DFT results

| compound | space group | method | V/N [Å³/atom] | expt. |
|---|---|---|---|---|
| hexagonal Ti₄AlSnC₂ | P-6m2 | r²SCAN | 14.4 | - |
| tetragonal zircon BiVO4 | I41/amd | MS1 | 14.6 | volume = 14.63 Å³/atom (diffraction) |
| monoclinic EuCa₂SnPb₃ | C2/c | MACE-MPA-0 (machine-learned potential) | 32.8 | - |
| cubic Sc₆AlGaO | F-43m | SevenNet-0 (machine-learned potential) | 18.5 | - |
| monoclinic CdZn₂STeSe | Cm | Stillinger-Weber (force field) | 25.4 | - |
| rhombohedral CoNi₃GeSi₃ | R3 | GGA-PBEsol | 11.3 | - |
| CdGeN2 | Pna21 | SevenNet-0 (machine-learned potential) | 13.6 | - |
| AlSb | F-43m | AFQMC | 28.9 | volume = 28.86 Å³/atom (diffraction) |
| Sr3Ir2Ga4 | C2/m | PET-OMat-S (machine-learned potential) | 24.2 | - |
| tetragonal Ti₄PdS₈ | I-4m2 | GGA-PBEsol | 18.6 | - |
| monoclinic Hg₃S₂Te | Cc | r²SCAN | 29.0 | - |
| orthorhombic Rh₁₂TiAl₃ | Fmm2 | GGA-PBEsol | 13.7 | - |
| monoclinic Pt₇Ag₅ | P2/m | PET-OMAD-S (machine-learned potential) | 15.5 | - |
| tetragonal Pd₅SnTe₂ | I4/mmm | r²SCAN+D3(BJ)-ATM+SOC | 19.9 | - |
| AcZnPO | P4/nmm | GGA-PBEsol | 18.7 | - |
| Cu2SiSe3 | Cmc21 | HSE | 21.0 | - |
| tetragonal LaPtGa₂Al₄ | P4/mmm | GGA-PBEsol | 18.6 | - |
| Ga4AsP2Bi | P-42m | HSEsol | 22.9 | - |
| tetragonal TiNi₄ | I4/m | MACE-MPA-0 (machine-learned potential) | 11.7 | - |
| Ta6VFe | I4/mmm | PET-OMat-S (machine-learned potential) | 16.7 | - |
| Ag5Cu | Amm2 | r²SCAN | 16.4 | - |
| monoclinic MgSn₄Se₅ | C2/m | r²SCAN | 26.3 | - |
| tetragonal MgRh₄Zn₂Ge | P4/mmm | HSE | 13.6 | - |
| orthorhombic MgPt₂AlGa | Fmm2 | r²SCAN | 16.6 | - |
| monoclinic NbMoAs₄ | P2/m | HSE | 17.2 | - |
| rhombohedral La₃Au₃As₂PH₃ | R3 | r²SCAN+rVV10 | 18.2 | - |
| monoclinic CoNiPtSi₃ | Pm | r²SCAN | 12.3 | - |
| Rb2MgZnAu2Te4 | C222 | r²SCAN | 34.0 | - |
| monoclinic ordered SnSe₀.₅S₀.₅ | Pm | rev-vdW-DF2 | 25.7 | - |
| VPt7 | I4/mmm | PET-OMat-S (machine-learned potential) | 15.3 | - |
| Ti12Sn3Pb | Imm2 | PET-MAD-S 1.6 (machine-learned potential) | 18.2 | - |
| CoPd2Ni5 | Immm | EAM (force field) | 12.3 | - |